Computed values

PbP<sub>2</sub>O<sub>6</sub> [P2<sub>1</sub>/c] / HSE06 / lattice constant a 7.374 Å / lattice constant b 8.095 Å / lattice constant c 17.58 Å
InAlTe<sub>3</sub> [R3m], Ge dopant on an Al site, 1 of 7 replaced / r2SCAN+rVV10 / lattice constant a 4.166 Å / lattice constant c 29.96 Å / change in volume per atom 3.259 %
AgAuAl<sub>2</sub>O<sub>4</sub> [P-6m2] / r2SCAN / lattice constant a 2.889 Å / lattice constant c 12.24 Å
HfTiN<sub>2</sub>O [I4mm], Zr dopant on a Ti site, 1 of 5 replaced / r2SCAN / lattice constant a 3.901 Å / lattice constant c 10.51 Å / change in volume per atom 2.121 %
AuAg<sub>2</sub>Sn [P4/mmm] / r2SCAN / lattice constant a 4.148 Å / lattice constant c 4.383 Å
Sr<sub>5</sub>Se<sub>4</sub>Te [I4/m], As dopant on a Se site, 1 of 16 replaced / HSE06 / lattice constant a 10.06 Å / lattice constant c 6.383 Å / mean distance from the doped site to its 6 nearest neighbours 3.205 Å / change in volume per atom 0.318 %
Ca<sub>4</sub>Au<sub>5</sub>In [P4/mmm] / r2SCAN / lattice constant a 3.603 Å / lattice constant c 17.57 Å
Ta<sub>4</sub>Mo<sub>3</sub> [I4/mmm], Zr dopant on a Ta site (14-fold site), 1 of 20 replaced / r2SCAN / lattice constant a 3.230 Å / lattice constant c 22.69 Å / mean distance from the doped site to its 14 nearest neighbours 3.027 Å / change in volume per atom 0.612 %
Au<sub>5</sub>Cu<sub>7</sub> [C2/m] / r2SCAN / lattice constant a 11.55 Å / lattice constant b 3.775 Å / lattice constant c 8.639 Å
ScFe<sub>4</sub>Ga [F-43m], W dopant on a Sc site, 1 of 4 replaced / r2SCAN / lattice constant a 6.849 Å / mean distance from the doped site to its 16 nearest neighbours 2.837 Å / change in volume per atom -3.110 %
NbW<sub>3</sub>S<sub>7</sub>Se [Cm] / r2SCAN+D3(BJ) / lattice constant a 25.30 Å / lattice constant b 3.227 Å / lattice constant c 5.593 Å
Zr<sub>4</sub>RhGe [I422] / r2SCAN / lattice constant a 6.602 Å / lattice constant c 5.456 Å / density 7.548 g/cm³ / mean distance to the nearest neighbour 2.798 Å / shortest distance between two atoms 2.728 Å
BiSF [P6<sub>3</sub>mc] / HSE06 / lattice constant a 4.012 Å / lattice constant c 9.546 Å / density 6.490 g/cm³ / mean distance to the nearest neighbour 2.548 Å / shortest distance between two atoms 2.457 Å
beta-SeO2 [Pmc21], Fe substituting for Se (site 1 of 2), 25% Fe / r2SCAN+rVV10 / lattice constant a 5.201 Å / lattice constant b 4.570 Å / lattice constant c 7.032 Å / mean distance from the doped site to its 3 nearest neighbours 1.775 Å / change in volume per atom -2.368 %
Al<sub>5</sub>B<sub>2</sub>N<sub>7</sub> [R3m], Si dopant on a B site (site 2 of 2), 25% Si-doped / r2SCAN / lattice constant a 2.994 Å / lattice constant c 50.99 Å / mean distance from the doped site to its nearest neighbour 1.757 Å / change in volume per atom 2.945 %
Ta2Se [P4/nmm] / r2SCAN+D3(BJ) / lattice constant a 3.363 Å / lattice constant c 9.917 Å; vs experimental value: a = 3.375, c = 9.832 Å (diffraction)
Cs<sub>2</sub>Tl<sub>3</sub>Br<sub>5</sub> [C2/m] / HSE06 / lattice constant a 17.53 Å / lattice constant b 4.877 Å / lattice constant c 12.57 Å
Sc<sub>6</sub>O<sub>5</sub> [C2/m] / r2SCAN / lattice constant a 5.472 Å / lattice constant b 9.442 Å / lattice constant c 5.462 Å
GdCu, thin (110)-oriented layer, ~12 Å thick / PBEsol / lattice constant a 3.445 Å / lattice constant b 4.873 Å / mean distance to the nearest neighbour 2.869 Å / height between the outermost atoms 9.868 Å
bridgmanite (MgSiO3) [Pnma], Co substituting for Mg, 1 in 8 / HSE06 / lattice constant a 4.917 Å / lattice constant b 6.892 Å / lattice constant c 4.784 Å / mean distance from the doped site to its 8 nearest neighbours 2.237 Å / change in volume per atom 0.292 %
CaCu<sub>2</sub>O<sub>3</sub> [Pmmn] / r2SCAN / lattice constant a 4.056 Å / lattice constant b 10.27 Å / lattice constant c 3.516 Å / density 4.878 g/cm³ / mean distance to the nearest neighbour 1.937 Å / mean distance from Ca to its 6 nearest neighbours 2.386 Å; vs experimental value: a = 9.949 Å (orthorhombic buckled two-leg ladder, 10 K, Pmmn setting, neutron powder diffraction, on the paper's own axes)
4H-Ge, Rh substitutional (site 2 of 2), 1 of 32 replaced / r2SCAN / lattice constant a 4.007 Å / lattice constant c 13.08 Å / mean distance from the doped site to its 4 nearest neighbours 2.380 Å / change in volume per atom -0.266 %
Tl2ZnF4 [I4/mmm] / HSE06 / lattice constant a 4.147 Å / lattice constant c 14.25 Å / density 7.452 g/cm³ / mean distance to the nearest neighbour 2.286 Å / shortest distance between two atoms 1.996 Å; vs experimental value: a = 4.105, c = 14.1 Å (K2NiF4 type)
Sr<sub>4</sub>N<sub>2</sub>HBr [R-3m], S dopant on a N site, 1 of 8 replaced / r2SCAN / lattice constant a 3.925 Å / lattice constant c 40.91 Å / mean distance from the doped site to its 6 nearest neighbours 2.830 Å / change in volume per atom 2.708 %
Ti<sub>2</sub>PdIn [P4/mmm], Ag dopant on a Pd site, 1 of 8 replaced / r2SCAN / lattice constant a 3.996 Å / lattice constant c 4.281 Å / mean distance from the doped site to its 12 nearest neighbours 2.924 Å / change in volume per atom 0.636 %
Y5Si3 [P63/mcm], K substituting for Y (15-fold site), 1 in 20 / r2SCAN / lattice constant a 8.461 Å / lattice constant c 6.481 Å / mean distance from the doped site to its 15 nearest neighbours 3.587 Å / change in volume per atom 1.477 %
TiCo, (001) film, about 8 Å thick / PBEsol / lattice constant a 2.935 Å / lattice constant b 17.58 Å / mean distance to the nearest neighbour 2.400 Å / height between the outermost atoms 6.165 Å
Ag<sub>2</sub>Ga<sub>2</sub>SSe<sub>3</sub> [C2] / HSE06 / lattice constant a 12.35 Å / lattice constant b 6.004 Å / lattice constant c 5.923 Å / density 5.347 g/cm³ / mean distance to the nearest neighbour 2.412 Å / β of the conventional cell 118.0 °
Al<sub>5</sub>P<sub>2</sub>Sb<sub>3</sub> [Imm2] / r2SCAN / lattice constant a 4.164 Å / lattice constant b 20.95 Å / lattice constant c 5.852 Å
Au<sub>5</sub>In<sub>2</sub> [C2/c] / PBEsol / lattice constant a 13.14 Å / lattice constant b 5.136 Å / lattice constant c 7.553 Å / density 15.89 g/cm³ / mean distance to the nearest neighbour 2.860 Å / β of the conventional cell 95.18 °
M-type LuTaO<sub>4</sub> / HSE06 / lattice constant a 6.912 Å / lattice constant b 10.86 Å / lattice constant c 5.022 Å / β of the conventional cell 130.8 °
alpha-PbO<sub>2</sub> [Pbcn], Nb dopant on a Pb site, 12.5% Nb-doped / r2SCAN / lattice constant a 5.047 Å / lattice constant b 5.974 Å / lattice constant c 5.432 Å / mean distance from the doped site to its 6 nearest neighbours 2.023 Å / change in volume per atom -0.422 %